## CaRh2Ge2 (I4/mmm)
r2SCAN results
λep: 0.21
share of the total EPC constant due to the three lowest-frequency phonon branches: 36 %
superconducting transition temperature: 0.00 K
anisotropic superconducting transition temperature: 0.00 K
Sommerfeld constant γ including the electron-phonon factor (1 + λ): 3.8 mJ/(K² mol of formula units)
spin-summed density of states at the Fermi energy: 0.27 per eV per atom

## Tm2NiSn6 (Cmmm)
r2SCAN results
λep: 0.31
share of the total EPC constant due to the three lowest-frequency phonon branches: 14 %
superconducting Tc without 4f moments: 0.00 K
Tc (anisotropic gap, no 4f moments): 0.00 K
Sommerfeld constant γ including the electron-phonon factor (1 + λ): 8.4 mJ/(K² mol of formula units)
spin-summed density of states at the Fermi energy: 0.30 per eV per atom

## Nb2CAs MAX phase (P63/mmc)
r2SCAN results
λep: 0.44
share of the total EPC constant due to the three lowest-frequency phonon branches: 18 %
superconducting transition temperature: 1.0 K
anisotropic superconducting transition temperature: 1.0 K
superconducting transition temperature from the McMillan formula: 1.2 K
critical temperature Tc estimated with the Allen–Dynes equation: 1.2 K
experiment: superconducting temperature = 2 K (roughly)

## Dy5Ni2Sb (I4/mcm)
r2SCAN results
λep: 0.72
share of the total EPC constant due to the three lowest-frequency phonon branches: 35 %
superconducting Tc without 4f moments: 1.8 K
Tc (anisotropic gap, no 4f moments): 2.0 K
critical temperature Tc from McMillan's formula with 4f magnetism ignored: 2.1 K
superconducting transition temperature from the Allen–Dynes equation without 4f moments: 2.2 K

## Sc4C2SbSe (P-6m2)
PBEsol+SOC results
λep: 0.35
share of the total EPC constant due to the three lowest-frequency phonon branches: 74 %
superconducting transition temperature: 0.00 K
anisotropic superconducting transition temperature: 1.8 K
Sommerfeld constant γ including the electron-phonon factor (1 + λ): 6.0 mJ/(K² mol of formula units)
spin-summed density of states at the Fermi energy: 0.23 per eV per atom

## Pd2B (Pnnm)
r2SCAN results
λep: 0.33
share of the total EPC constant due to the three lowest-frequency phonon branches: 51 %
superconducting transition temperature: 0.00 K
anisotropic superconducting transition temperature: 0.00 K
Sommerfeld constant γ including the electron-phonon factor (1 + λ): 2.5 mJ/(K² mol of formula units)
spin-summed density of states at the Fermi energy: 0.27 per eV per atom

## Sc3GeS2 (Immm)
r2SCAN results
λep: 0.24
share of the total EPC constant due to the three lowest-frequency phonon branches: 14 %
superconducting transition temperature: 0.00 K
anisotropic superconducting transition temperature: 0.00 K
Sommerfeld constant γ including the electron-phonon factor (1 + λ): 5.0 mJ/(K² mol of formula units)
spin-summed density of states at the Fermi energy: 0.29 per eV per atom

## MnPd2Pt5 (I4/mmm)
PBEsol results
electron-phonon coupling strength in the minority spin channel: 0.26
λtr (minority spin): 0.28

## CaYPt2 (P4/mmm)
r2SCAN results
λep: 0.21
share of the total EPC constant due to the three lowest-frequency phonon branches: 43 %
superconducting transition temperature: 0.00 K
anisotropic superconducting transition temperature: 0.00 K
Sommerfeld constant γ including the electron-phonon factor (1 + λ): 4.6 mJ/(K² mol of formula units)
spin-summed density of states at the Fermi energy: 0.40 per eV per atom

## LaAuSb2 (P4/nmm)
PBEsol+SOC results
λep: 0.48
share of the total EPC constant due to the three lowest-frequency phonon branches: 19 %
superconducting transition temperature: 0.55 K
anisotropic superconducting transition temperature: 0.78 K
superconducting transition temperature from the McMillan formula: 0.66 K
critical temperature Tc estimated with the Allen–Dynes equation: 0.67 K
experiment: superconducting temperature = 0.64 K (in the charge-density-wave state, by resistivity, specific heat and susceptibility)

## Sc4HfN4 (R-3m)
PBEsol+SOC results
λep: 0.34
share of the total EPC constant due to the three lowest-frequency phonon branches: 9 %
superconducting transition temperature: 0.16 K
anisotropic superconducting transition temperature: 0.18 K
superconducting transition temperature from the McMillan formula: 0.18 K
critical temperature Tc estimated with the Allen–Dynes equation: 0.18 K

## TaMn2B4 (Immm)
PBEsol results
electron-phonon coupling strength in the minority spin channel: 0.41
λtr (minority spin): 0.40

## rhombohedral P
r2SCAN results
λep: 0.46
share of the total EPC constant due to the three lowest-frequency phonon branches: 64 %
superconducting transition temperature: 0.90 K
anisotropic superconducting transition temperature: 1.4 K
superconducting transition temperature from the McMillan formula: 1.1 K
critical temperature Tc estimated with the Allen–Dynes equation: 1.1 K

## IrAuSn2 (P-3m1)
r2SCAN results
λep: 0.49
share of the total EPC constant due to the three lowest-frequency phonon branches: 50 %
superconducting transition temperature: 0.59 K
anisotropic superconducting transition temperature: 0.63 K
superconducting transition temperature from the McMillan formula: 0.68 K
critical temperature Tc estimated with the Allen–Dynes equation: 0.70 K

## WMo (Cmmm)
r2SCAN results
λep: 0.33
share of the total EPC constant due to the three lowest-frequency phonon branches: 52 %
superconducting transition temperature: 0.00 K
anisotropic superconducting transition temperature: 0.14 K
Sommerfeld constant γ including the electron-phonon factor (1 + λ): 2.9 mJ/(K² mol of formula units)
spin-summed density of states at the Fermi energy: 0.46 per eV per atom

## L21 ScCu2Al
r2SCAN results
λep: 0.30
share of the total EPC constant due to the three lowest-frequency phonon branches: 54 %
superconducting transition temperature: 0.00 K
anisotropic superconducting transition temperature: 0.00 K
Sommerfeld constant γ including the electron-phonon factor (1 + λ): 4.5 mJ/(K² mol of formula units)
spin-summed density of states at the Fermi energy: 0.36 per eV per atom

## LaHf2Ir2 (I4/mmm)
r2SCAN results
λep: 0.48
share of the total EPC constant due to the three lowest-frequency phonon branches: 48 %
superconducting transition temperature: 0.55 K
anisotropic superconducting transition temperature: 0.64 K
superconducting transition temperature from the McMillan formula: 0.66 K
critical temperature Tc estimated with the Allen–Dynes equation: 0.68 K

## TiNb3Ga2C2 (P3m1)
r2SCAN results
λep: 0.34
share of the total EPC constant due to the three lowest-frequency phonon branches: 20 %
superconducting transition temperature: 0.00 K
anisotropic superconducting transition temperature: 0.16 K
Sommerfeld constant γ including the electron-phonon factor (1 + λ): 9.0 mJ/(K² mol of formula units)
spin-summed density of states at the Fermi energy: 0.36 per eV per atom

## Ti2MnRh (P4/mmm)
r2SCAN results
λep: 0.08
share of the total EPC constant due to the three lowest-frequency phonon branches: 35 %
superconducting transition temperature: 0.00 K
anisotropic superconducting transition temperature: 0.00 K
Sommerfeld constant γ including the electron-phonon factor (1 + λ): 1.9 mJ/(K² mol of formula units)
spin-summed density of states at the Fermi energy: 0.18 per eV per atom

## FeCo4 (I4/m)
PBEsol results
electron-phonon coupling strength in the minority spin channel: 1.17
λtr (minority spin): 1.13

## LaPdAu4 (P-6m2)
r2SCAN results
λep: 0.65
share of the total EPC constant due to the three lowest-frequency phonon branches: 59 %
superconducting transition temperature: 0.99 K
anisotropic superconducting transition temperature: 1.1 K
superconducting transition temperature from the McMillan formula: 1.2 K
critical temperature Tc estimated with the Allen–Dynes equation: 1.2 K

## Nb4GaSnC2 (P-6m2)
r2SCAN results
λep: 0.60
share of the total EPC constant due to the three lowest-frequency phonon branches: 15 %
superconducting transition temperature: 3.7 K
anisotropic superconducting transition temperature: 4.2 K
superconducting transition temperature from the McMillan formula: 4.2 K
critical temperature Tc estimated with the Allen–Dynes equation: 4.4 K

## Fe8Ir (I4/mmm)
PBEsol results
electron-phonon coupling strength in the minority spin channel: 0.29
λtr (minority spin): 0.30

## LaIrGe (I41md)
PBEsol+SOC results
λep: 0.48
share of the total EPC constant due to the three lowest-frequency phonon branches: 40 %
superconducting transition temperature: 0.48 K
anisotropic superconducting transition temperature: 0.46 K
superconducting transition temperature from the McMillan formula: 0.56 K
critical temperature Tc estimated with the Allen–Dynes equation: 0.57 K
experiment: superconducting temperature = 1.64 K (tI12 (LaPtSi))